Calculated properties

We ran HSE on GeSi3 (P-6m2) (-0.75% biaxial strain in the (11-20) plane) and found that its theoretical E_g^dir is 1.322 eV. When rock-salt sodium bromide (Fm-3m, #225) (at a pressure of 6 GPa) is calculated with HSE, the theoretical E_g^dir is 5.963 eV. As measured, NaBr (NaCl structure, Fm-3m) at ambient pressure has a band gap of 7.5 eV (approximate value). We ran GLLB-SC on Au6GaAlF12 (gold gallium aluminum fluoride) (R-3m, #166) (at a pressure of 5 GPa) and found that its theoretical E_g^dir is 0.814 eV. We ran AM05 on Fe2GeS2Se (Pc, #7) (under uniaxial strain of -0.8% in the [001] direction) and found that its theoretical E_g^dir is 0.328 eV. We ran revTPSS on TlScZr2O6 (thallium scandium zirconium oxide) (Amm2, #38) (lattice parameters set to TlAlZr2O6 values) and found that its theoretical E_g^dir is 3.571 eV. We ran WC on InGaAl2N4 (indium gallium aluminum nitride) (Pm, #6) and found that its theoretical E_g^dir is 1.640 eV. When GaP (gallium phosphide) (R-3m, #166) (at a pressure of 12 GPa) is calculated with GW (G0W0 from PBE), the theoretical E_g^dir is 1.898 eV. As measured, GaP (F-43m) at ambient pressure has a smallest direct gap of 2.9 eV (extrapolated to 0 K, photoconductivity). We ran GW (G0W0 from PBE) on CaMgF4 (Cmmm) (+2.4% uniaxial strain along [100]) and found that its theoretical E_g^dir is 10.48 eV. When SrSc2TiO6 (strontium scandium titanium oxide) (P4/mmm, #123) is calculated with HSE (remark: doubtful: the step to a band edge, which was taken from another method's bands, may not hold here), the theoretical E_g^dir is 1.145 eV. When Hf3ZrSe8 (hafnium zirconium selenide) (Amm2, #38) ((001) biaxial strain, ε = -0.5%) is calculated with GGA-PBEsol (remark: doubtful: the gap is so narrow that the bands may be crossed or inverted), the theoretical E_g^dir is 0.120 eV. When HfZrSe4 (hafnium zirconium selenide) (C2/m, #12) is calculated with HSE (remark: doubtful: the step to a band edge, which was taken from another method's bands, may not hold here), the theoretical E_g^dir is 0.783 eV. When Cs2O (cesium oxide) (R-3m, #166) (+4.5% [0001]/[1-100] shear strain) is calculated with GGA-PBE, the theoretical E_g^dir is 1.028 eV. When unstrained Cs2O (R-3m) is measured, the smallest direct gap is 2.2 eV (powder, 4.2 K, optical absorption). We ran HSE on Mg5ZnO6 (P2/m) (+2.25% shear strain between [001] and [100]) and found that its theoretical E_g^dir is 5.383 eV. We ran GGA-PBE on InAl2P3 (indium aluminum phosphide) (Pmm2, #25) ((010) biaxial strain, ε = -3.6%) and found that its theoretical E_g^dir is 1.010 eV. We ran AM05 on La2YAl3O9 (P-3m1) and found that its theoretical E_g^dir is 3.441 eV. We ran HSE on orthorhombic Li2NiO2 and found that its theoretical E_g^dir is 4.100 eV. We ran WC on Cu2ZnHfSe4 (I-4) (+2% uniaxial strain along [001], other dimensions held) and found that its theoretical E_g^dir is 1.240 eV. We ran GGA-PBEsol on MgScGaO4 (magnesium scandium gallium oxide) (R3m, #160) ((0001) biaxial strain, ε = +1.6%) and found that its theoretical E_g^dir is 3.229 eV. When willemite-II silicon nitride (under uniaxial strain of -1% in the [111] direction) is calculated with r²SCAN, the theoretical E_g^dir is 4.833 eV. Experiment gives unstrained Si3N4 (c (cubic), Fd-3m) a band gap of 4.8 eV. We ran GGA-PBEsol on HfTi3O8 (hafnium titanium oxide) (P2, #3) (under uniaxial strain of -2% in the [001] direction) and found that its theoretical E_g^dir is 2.872 eV. When Li4AgF5 (lithium silver fluoride) (C2/m, #12) ((001) biaxial strain, ε = +1.5%) is calculated with GGA-PBE, the theoretical E_g^dir is 2.886 eV. We ran LAK on Cr2O3 (chromia) (R-3c, #167) and found that its theoretical E_g^dir is 2.874 eV. Measurements on Cr2O3 (corundum, R-3c) find a smallest direct gap of 3.2 eV (film, 300 K, UV-Vis-IR absorption). We ran HSE06@PBE on Ba2LaAg5S6 (barium lanthanum silver sulfide) (C2/m, #12) ((001) biaxial strain, ε = -1.2%) and found that its theoretical E_g^dir is 2.522 eV. When argutite (germanium dioxide) is calculated with PBE0, the theoretical E_g^dir is 3.808 eV. In experiments on it, the band gap is 4.68 eV (rutile).